Calculated properties

Within rVV10, O3-NiO<sub>2</sub> is found to have a volume of 10.2 Å^3/atom.
Within DFT-PBEsol, rhombohedral Fr<sub>3</sub>K<sub>2</sub>AgSbP (space group R3m) is found to have a volume of 38.1 Å^3/atom.
Within DFT-r2SCAN, orthorhombic CaAg<sub>2</sub>GeS<sub>4</sub> (space group I222) is found to have a volume of 21.9 Å^3/atom.
trigonal BaSrZn<sub>6</sub>In (space group P3m1) was studied in SevenNet-l3i5 (machine-learned potential), where its volume equals 23.1 Å^3/atom.
monoclinic SnHfSe<sub>3</sub> (space group P2<sub>1</sub>/m) was studied in optB88-vdW, where its volume equals 28.0 Å^3/atom.
Within r²SCAN+D4, tetragonal ThAsS (space group P4/nmm) is found to have a volume of 22.4 Å^3/atom.
RuRhCoAl (space group P3m1) was studied in r²SCAN+rVV10, where its volume equals 13.1 Å^3/atom.
Within DFT-r2SCAN, rhombohedral Bi<sub>3</sub>ScO<sub>6</sub> (space group R-3) is found to have a volume of 16.0 Å^3/atom.
TaSn2 (space group I4/mcm) was studied in PET-OMat-S (machine-learned potential), where its volume equals 22.9 Å^3/atom. When TaSn2 (Fddd) is measured, the volume is 22.04 Å³/atom (diffraction).
Ba3As2O2Se6 (space group P-3m1) was studied in MACE-MPA-0 (machine-learned potential), where its volume equals 29.7 Å^3/atom.
Within DFT-PBEsol, KTlSe2 (space group I4/mcm) is found to have a volume of 28.4 Å^3/atom.
Within DFT-PBEsol, Y3ScAl2N6 (space group C2/m) is found to have a volume of 12.1 Å^3/atom.
PdAl (space group Pnma) was studied in DFT-r2SCAN, where its volume equals 15.3 Å^3/atom.
Within DFT-PBEsol, rhombohedral Ga<sub>4</sub>Bi<sub>3</sub>SbS<sub>8</sub> (space group R-3m) is found to have a volume of 22.1 Å^3/atom.
Within DFT-r2SCAN, triclinic Ga<sub>5</sub>AlSb<sub>4</sub>As<sub>2</sub> (space group P1) is found to have a volume of 26.8 Å^3/atom.
Within DFT-r2SCAN, triclinic Cs<sub>3</sub>RbSe<sub>12</sub> (space group P1) is found to have a volume of 35.7 Å^3/atom.